How well do first-principles methods describe TiOsP (P-62m)?

Lattice constant a
- calculated, r²SCAN: 6.226 Å
- calculated, PBEsol: 6.217 Å
- measured: 6.285 Å (powder X-ray diffraction)

Band gap
- calculated, r²SCAN: 0.00 eV
- calculated, PBEsol: 0.00 eV
- calculated, PBE: 0.00 eV
- calculated, vdW-DF2: 0.00 eV
- calculated, BLYP: 0.00 eV
- calculated, AM05: 0.00 eV
- calculated, HSE06: 0.00 eV
- calculated, LDA: 0.00 eV
- calculated, HSEsol: 0.00 eV
- calculated, TM: 0.00 eV
- calculated, r²SCAN+rVV10: 0.00 eV
- calculated, rSCAN: 0.00 eV
- measured: 0 eV (C22 (Fe2P type), a metal, no gap)

Lattice constant c
- calculated, PBEsol: 3.676 Å
- calculated, r²SCAN: 3.708 Å
- measured: 3.625 Å (powder X-ray diffraction)

Superconducting temperature
- calculated, PBEsol with spin–orbit coupling, by McMillan's formula: 12 K
- calculated, PBEsol with spin–orbit coupling, by Allen and Dynes formula: 13 K
- calculated, PBEsol with spin–orbit coupling: 12 K
- measured: 1.2 K (C22 (Fe2P type))